Q: What does r²SCAN give for the (001) face of tetragonal FeNaS2 (I-42d) (remark: perhaps lowered by a distortion)?
A: The surface energy is 0.73 J/m².

Q: What does Meep, on r2SCAN+U with the gap of HSE06 give for Ti2O2Te (P42/nmc)?
A: The WGP ER (λ = 365 nm) is 7.9 dB and the wire-grid transmittance T at λ = 365 nm is 80 %.

Task: estimate the r²SCAN result for hexagonal HfSi2 (P6222).
Answer: rigidity modulus 113 GPa and Young's modulus E 268 GPa

Q: What does r²SCAN give for monoclinic TaZr3O3NS4 (P21)?
A: The rigidity modulus is 61 GPa and the Young's modulus E is 162 GPa.

Task: estimate the derived from Boltzmann transport at a constant relaxation time (r2SCAN's bands fitted to HSE06's, with spin-orbit coupling), and from Boltzmann transport with scattering in proportion to the density of states (r2SCAN's bands fitted to HSE06's, with spin-orbit coupling) result for cubic Ac3NaGeTe3 (Pm-3m).
Answer: thermopower of the undoped material at room temperature on which the two transport models agree -2 μV K⁻¹

Q: What does r2SCAN+U give for rhombohedral Mn3Ni5O12 (R-3)?
A: The rigidity modulus is 108 GPa and the Young's modulus E is 276 GPa.

Q: What does r2SCAN+U, with PBEsol+U's ε∞ give for PrRuO4 (P21/c)?
A: The highest zone-centre phonon wavenumber with the longitudinal-optical (LO) correction is 768 cm^-1 and the largest principal refractive index is 3.23.

Task: estimate the r²SCAN result for antiperovskite AuRb3O.
Answer: average volume per atom 33.4 Å3/atom
Measurements on it find a volume of 33.29 Å³/atom (diffraction).